Simulation summary

Na₃Cl₂I [P-3m1, trigonal], neutral hydrogen at an interstitial site, under +2.4% of biaxial strain in the (0001) plane (on the ordered crystal's own axes), 24-atom cell / DFT-PBE / net spin magnetization integrated over the cell 1 μ_B
MgZnO₂ [R-3m, rhombohedral], (11-20) surface plane, 6.0 Å film / DFT-PBE / ionization potential (IP) 4.6 eV
BaSrF₄ [R-3m, rhombohedral] / DFT-PBE / theoretical E_g^dir 6.593 eV
MgNi₂O₄ [I4₁/a, tetragonal] / rSCAN / net magnetic moment μ 0.3 Bohr magnetons per atom
WHf₂VO₈ [C222, orthorhombic] / DFT-PBEsol / net magnetic moment μ 0.2 Bohr magnetons per atom
FeNiB [Ima2, orthorhombic], (010) surface plane, 5.0 Å film / vdW-DF-cx / net magnetic moment μ 0.8 Bohr magnetons per atom
CdI2-type FeBr₂, nanosheet, 2 layers / DFT (r2SCAN) / work function 5.2 eV
NiSb2 [Pnnm] / DFT (LDA) / density of states N(E) averaged over approximately E_F ± 0.2 eV 0.405 states/eV per atom
B₄PN₃ [Pm-3m, cubic] / MACE-MPA-0 (machine-learned potential) / ΔH_f 1.2 eV per atom
W₄Ge₃Si₅ [Amm2, orthorhombic] / PET-OMat-S (machine-learned potential) / Voigt–Reuss–Hill shear modulus 142.9 GPa / Young's modulus (Voigt–Reuss–Hill average) 344.8 GPa / isotropic Poisson ratio (VRH) 0.207
Zr₂CS MAX phase [P6₃/mmc, hexagonal], boron substituting for carbon, 1 in 8 / PET-OMat-S (machine-learned potential) / ΔE_sub 0.6 eV
fluorite-type SrCl₂ [Fm-3m, cubic], barium substituting for strontium, 1 in 8 / mBJ / theoretical largest gap near E_F 7.176 eV / theoretical occupied-unoccupied gap 7.176 eV [expt.: undoped SrCl2 (Fm-3m): band gap 7.5 eV]
CoF₂ [P4₂/mnm, tetragonal] / DFT-PBEsol / maximum local spin moment 2.545 μ_B [expt.: ordered moment 2.57 μB (for Co, at a low temperature)]
GeTiO₃ [R-3, rhombohedral], nanosheet, 1 layer / vdW-DF-cx / ionization potential (IP) 5.9 eV
PdAuSn₈ [C222, orthorhombic], (010) surface plane, 17.4 Å film / DFT-PBEsol / work function 4.1 eV
LiTaO3 [R-3c] / DFT-PBEsol / average volume per atom 11 Å³/atom [expt.: LiTaO3 (R3c): volume 10.56 Å³/atom (diffraction)]
NbRu₂Al [P4/mmm, tetragonal] / MACE-MPA-0 (machine-learned potential) / ΔH_f -0.6 eV per atom
W₄S₇Se [P3m1, trigonal], chlorine substituting for sulfur (site 2 of 7), 14.3% Cl / PBE+D3(BJ) / lattice constant a 3.160 angstrom / cell length c 24.82 angstrom / average distance from the dopant site to its 3 nearest neighbors 2.578 angstrom / change in cell volume per atom 0.995 %
Al₂B₄PN₅ [C222, orthorhombic], neutral lithium at an interstitial site, 24-atom cell / DFT-PBEsol / maximum displacement of a host atom from its unrelaxed position 0.122 angstrom
B2 CoAl [Pm-3m, cubic] / DFT (LDA) / average volume per atom 11 Å³/atom
Ga₂AlN₂Sb [Cm, monoclinic] / DFT-PBE / ΔH_f -0.3 eV per atom
FeNiI₄, tellurium substituting for iodine (next to 3 Ni) in a sheet, 6.25% Te / DFT-PBEsol / thickness excluding van der Waals radii 3.941 angstrom / average distance from the dopant site to its 3 nearest neighbors 2.541 angstrom / relative change in area per atom -3.337 %
Ni₂In₃ [P-3m1, trigonal], lead substituting for indium (11-fold site), 1 in 18 / PET-OMAD-S (machine-learned potential) / ΔE_sub 0.7 eV
Al₂Ru [Fm-3m, cubic], (311) surface plane, 12.2 Å film / DFT (LDA) / surface formation energy 2.1 J/m2